Computed values

formula, space group, case, method, remark, result, experimental value
unsupported (001) nanosheet of 3 cation layers taken from the Pbcn polymorph of TiO2 (isostructural with α-PbO2), -, "indices based on a 4.5 × 5.5 × 4.9 Å unit cell, bare surfaces", one-shot HSE06 on r2SCAN+rVV10 orbitals and geometries, not checked against measurements, surface energy per unit area (mean of both faces) 1.3 J/m^2, -
the gas-phase dissociative electron attachment e⁻ + AlH(NiPr2) → Al(NiPr2) + H⁻, -, -, r2SCAN-D4//ωB97X-D3(BJ), not checked against measurements, 0 K thermochemical limit for the reaction 1.29 eV, -
gaseous MoSF2, -, name: difluorosulfidomolybdenum, ωB97M-V//ωB97X-D3(BJ), -, E(cation//cation) − E(cation//neutral) -0.44 eV; energy of the relaxed anion relative to the anion at the neutral geometry -0.31 eV, -
gas-phase reaction Al(CH3CH(CH2)CH3)2(hfac) → AlH(CH3CH(CH2)CH3)(hfac) + CH3C(CH2)CH3, -, hfac: hexafluoroacetylacetonate, optB88-vdW//PBE0-D3(BJ), the same calculation in ωB97M-V missed its lab check on main-group barriers, enthalpy barrier at 298 K for one step 162.2 kJ mol⁻¹, -
"Si–F hydrolysis of SiH3-F (aqueous, HF-assisted)", -, "with 3 extra explicit water molecules and 1 M etchant, via an associative route", ωB97M-V/C-PCM//B3LYP-D4, this method missed its lab check; the change with temperature is unreliable, common logarithm of the transition-state theory (TST) rate per bond per second in 1 molar etchant at 80 °C 1.5, -
gaseous CF3CF2CH3⁺, -, "doublet, cation of: 1,1,1,2,2-pentafluoropropane", ωB97X-D3(BJ), -, shortest C–H bond distance 1.089 Å; longest C–H bond distance 1.100 Å; shortest C–C bond distance 1.481 Å; max. bond length d(C-C) 2.116 Å; length of the C–F bond 1.287 Å, -
gas-phase reaction BMe2(NHEt) → BMe2 + NHEt, -, -, CCSD(T)//PBE0-D3(BJ), not checked against measurements, "bond dissociation enthalpy, ΔH_298 546.1 kJ mol⁻¹", -
monoclinic zirconia, -, "interstitial hydrogen atom, total magnetic moment 0 μB for q = +1 and 1 μB for q = 0", DD-r2SCAN + one-dimensional multiphonon theory with HSE06 coupling, "one charge is never the lowest (negative U); from an extrapolated curve; near or past the s-wave limit, so it only shows fast capture; such values missed their lab check badly, and real capture can be far faster", "direct nonradiative multiphonon electron capture cross section at room temperature, initial charge state +1 9.8e-13 cm²", -
LuPd2Si2, No. 139, at the r2SCAN equilibrium geometry, LAK + Boltzmann transport with a constant mean free path, not checked against measurements, "transverse Lorentz-force magnetoresistance Δρ/ρ (mean over three axes, B × MFP = 100 T nm) 0.73 %; transverse Lorentz-force magnetoresistance Δρ/ρ (mean over three axes, B × MFP = 1000 T nm) 25 %; longitudinal orbital MR ratio [ρ(B) − ρ(0)]/ρ(0) at Bℓ = 100 T nm, three-axis mean 0.35 %; longitudinal orbital MR ratio [ρ(B) − ρ(0)]/ρ(0) at Bℓ = 1000 T nm, three-axis mean 13 %", -
"antipolar orthorhombic (Pbca) ZrO2 doped with 6.25 cat.% Y, charge-compensated by oxygen vacancies on 1.56% of the O sites", -, "εxx = εyy = +1% referred to the polar phase's (001) plane, this phase's own lowest-energy orientation, one SQS realization, Zr30Y2O63", r2SCAN meta-GGA, not checked against measurements, "energy difference from the polar Pca2_1 film, E − E_film(Pca2_1) -7.5 meV per formula unit", -
an adlayer of Me-amd on Ru/Si-terminated CsCl-type RuSi(110), -, "1.7 nm² cell, Me-amd: N,N'-dimethylacetamidinate", r2SCAN+rVV10//rev-vdW-DF2, not checked against measurements, "ΔEf per adsorbate at θ = 0.6 nm⁻² (ref. CH4(g), NH3(g), H2(g)) 3.61 eV; ΔEf per adsorbate at θ = 1.2 nm⁻² (ref. CH4(g), NH3(g), H2(g)) 3.61 eV; ΔEf per adsorbate at θ = 1.8 nm⁻² (ref. CH4(g), NH3(g), H2(g)) 3.64 eV; ΔEf per adsorbate at θ = 2.4 nm⁻² (ref. CH4(g), NH3(g), H2(g)) 3.73 eV; ΔEf per adsorbate at θ = 2.9 nm⁻² (ref. CH4(g), NH3(g), H2(g)) 3.79 eV; ΔEf per adsorbate at θ = 3.5 nm⁻² (ref. CH4(g), NH3(g), H2(g)) 3.93 eV", -
the reaction SiBr2* → SiBr* + Br* on Si-terminated hexagonal MoSi2(10-11), -, -, r2SCAN+rVV10//rev-vdW-DF2, not checked against measurements; the surface itself rearranges, ΔrE for separately adsorbed species -0.69 eV, -
gaseous IrO3, -, name: iridium trioxide, ωB97X-D3(BJ), -, harmonic vibrational frequency of mode 1 of 6 (ascending order) 155 cm^-1; harmonic vibrational frequency of mode 2 of 6 (ascending order) 228 cm^-1; harmonic vibrational frequency of mode 3 of 6 (ascending order) 318 cm^-1; harmonic vibrational frequency of mode 4 of 6 (ascending order) 809 cm^-1; harmonic vibrational frequency of mode 5 of 6 (ascending order) 975 cm^-1; harmonic vibrational frequency of mode 6 of 6 (ascending order) 1015 cm^-1, -
amorphous Si3N4 bearing 4.3 NH2 and 4.3 NH nm⁻² compared with amorphous SiO2 bearing 4.1 OH nm⁻², -, "initial uptake of tricarbonyl(trimethylenemethane)ruthenium after the inhibitor butanal (100 Pa; a full layer wherever it stays), precursor partial pressure 10 Pa", transition-state theory on HSE06-D3(BJ)//r2SCAN+rVV10 (no better than guessing on published processes), "r2SCAN+rVV10 missed its lab check on sticking probabilities; first steps on ideal surfaces, not a film's selectivity; one patch of a glass that a learned potential made; the limits are for a further step that takes 1 s or no time; the reference surface relaxed to a lower form; the slab has a lower form; this approach missed its lab check on selectivity", lower limit of log10 of the uptake rate on Si3N4 over that on SiO2 at 150 °C -5.6; lower limit of log10 of the uptake rate on Si3N4 over that on SiO2 at 250 °C -6.3; lower limit of log10 of the uptake rate on Si3N4 over that on SiO2 at 350 °C -5.6; upper limit of lg(R_Si3N4/R_SiO2) at T = 150 °C -2.3; upper limit of lg(R_Si3N4/R_SiO2) at T = 250 °C 0.5; upper limit of lg(R_Si3N4/R_SiO2) at T = 350 °C 3.9, -
electron-impact ion-pair formation from gas-phase SnH3(OH) giving SnH2(OH)⁺ and H⁻, -, -, ωB97M-V//ωB97X-D3(BJ), not checked against measurements, 0 K thermochemical limit for the reaction 9.83 eV, -
interstitial H in amorphous In-Zn-O with an In/Zn atomic ratio of 1/3, -, "N = 153 atoms, sample 2", HSE06 (relaxed in HSE06) + transition-state theory with r2SCAN prefactors, "a learned potential made the glass; the activation energy is too high, to judge by measurements", "log10 D (cm²/s) at 100 °C, q = +1 -20.8; log10 D (cm²/s) at 200 °C, q = +1 -16.5; log10 D (cm²/s) at 300 °C, q = +1 -13.7; log10 D (cm²/s) at 400 °C, q = +1 -11.7", -
first transition state of the Si-N bond-breaking wet-etch reaction between aqueous NH3 and Si(NH2)3-NHSiH3 (SiN_x cluster model), -, "3 further explicit waters, etchant at 1 mol/L, associative path; at this point: Si-N forms", B3LYP-D4/C-PCM, -, Si–N(leaving group) distance 1.736 Å; magnitude of the imaginary vibrational frequency 122 cm^-1; incipient Si–N bond length 2.530 Å; forming bond–leaving group bond angle 81 degrees, -
CaPPt, No. 26, "r²SCAN meta-GGA geometry, axes labelled b, c, a from longest to shortest", r2SCAN + spin-orbit coupling, "its Fermi surface is small, so slight doping could change this greatly; it has a gap, or nearly one, in some functional, so may be no metal", "(ρ₀λ)_a, constant mean free path 209 ×10⁻¹⁶ Ω m²; ρλ along the b axis at constant λ 210 ×10⁻¹⁶ Ω m²; ρ₀λ product along c (constant mean free path approximation) 434 ×10⁻¹⁶ Ω m²; ρλ (constant λ, from direction-averaged σ) 253 ×10⁻¹⁶ Ω m²", -
monoclinic (P21/c) Hf0.5Zr0.5O2 with Cr on 6.25% of the cation sites and compensating vacancies on 1.56% of the O sites, -, "stress-free, one quasi-random Hf15Zr15Cr2O63 cell", DFT-LDA, not checked against measurements, energy relative to the polar o-phase (Pca2_1) -40.0 meV per formula unit, -
"SiOCH, modeled as methylated amorphous SiO2 with 2.8 Si-CH3 and 1.4 OH per nm²", -, "reaction O-H* + MoOF4 → O-MoOF3* + HF, 1.45 nm² periodic slab, gas held at 10 Pa", transition-state theory on r2SCAN+rVV10, this method missed its lab check on sticking probabilities; one patch of a glass that a learned potential made; the slab may have a lower form, "log10 of the net rate per site in s⁻¹ at 150 °C, ignoring competing reactions 0.3; log10 of the net rate per site in s⁻¹ at 250 °C, ignoring competing reactions 0.1; log10 of the net rate per site in s⁻¹ at 350 °C, ignoring competing reactions 0.0; log10 of the net rate per site in s⁻¹ at 450 °C, ignoring competing reactions 0.0", -
Ni12P5, I4/m, -, rev-vdW-DF2, has imaginary modes, volume per atom 11 Å^3/atom, volume 11.15 Å³/atom (diffraction)
polar orthorhombic ZrO2 doped with 3.12% Ca (cation-site basis) with both compensating (1.56%) and uncompensated (3.12%) vacancies on the O sites, -, "stress-free, Zr31CaO61 SQS supercell, one configuration", r2SCAN+rVV10, -, calculated density 5.875 g/cm^3; ω_eff of the polar phonons 300 cm^-1, -
a-In–Ga–Zn–O with cation ratio In:Ga:Zn = 5:1:6, -, "Zn atom (bonded to 4 O at 1.92 to 2.03 Å), quenched, defect-free, sample ID 2", r2SCAN with semicore states, such values missed their lab check; a learned potential made the glass, QCC C_Q for Zn-67 28.4 MHz, -
LaMg3, No. 225, at the r2SCAN equilibrium geometry, PBEsol + Boltzmann transport with a constant relaxation time, the same calculation in r2SCAN missed its lab check on Hall coefficients for a constant mean free path, initial slope dρ_H/dB of the ordinary Hall resistivity at 295 K (negative if electron-like) -3.08 ×10⁻¹⁰ m³/C, -